Calculated properties

1. Ni4Sn3Si (space group Pm), +3% biaxial strain in the (010) plane: DFT-PBEsol atomic volume 15.4 Å³ per atom
2. cubic perovskite strontium zirconate: vdW-DF-cx atomic volume 14.2 Å³ per atom [experimental value: SrZrO3 (Pnma): volume = 13.79 Å³/atom (diffraction)]